DFT results

trigonal Te$_{3}$Ti$_{2}$ (P$\bar{3}$1c, no. 163), -0.8% strain applied along the [0001] axis
functional: PBEsol
density of electronic states g(E) within roughly 0.4 eV on either side of the Fermi level: 0.697 states/eV per atom
strain energy E$_{s}$: 0.461 meV/atom
uniaxial stress (tension positive): -0.600 GPa

tetragonal CoGa$_{5}$Ti (P4/mmm, no. 123), -1% strain applied along the [001] axis
functional: PBE
average strain perpendicular to the loading direction: 0.321 %

bcc Sb
functional: r2SCAN
average volume per atom: 26.9 A^3/atom
experiment: Sb (R-3m): volume 29.96 Å³/atom (4 K, diffraction)

trigonal AlBP$_{2}$ (P3m1, no. 156), -1% (0001) biaxial strain
functional: PBE
calculated VBM–CBM gap: 0.50 eV

GeS, isolated sheet, ε$_{biax}$ = -1.2% in plane
functional: LDA
conduction band minimum below the vacuum level: 3.93 eV

Ta2TiCN2 (Cm)
functional: vdW-DF
average volume per atom: 11.8 A^3/atom

tetragonal N$_{2}$OTi$_{2}$ (I4/mmm, no. 139)
functional: r2SCAN
remark: doubtful
hole effective mass m$_{h}$* harmonically averaged over directions: 0.531 m₀

rhombohedral Ge$_{3}$N$_{8}$Si$_{3}$ (R3, no. 146)
functional: PET-OMAD-S (machine-learned potential)
single-crystal elastic constant C44: 100.8 GPa
ν (Hill average): 0.278
H$_{V}$ (empirical estimate): 17.53 GPa
v$_{L}$ (polycrystal): 8.957 km s⁻¹
polycrystalline transverse sound velocity: 4.966 km s⁻¹
Debye temperature from elastic constants: 753.6 K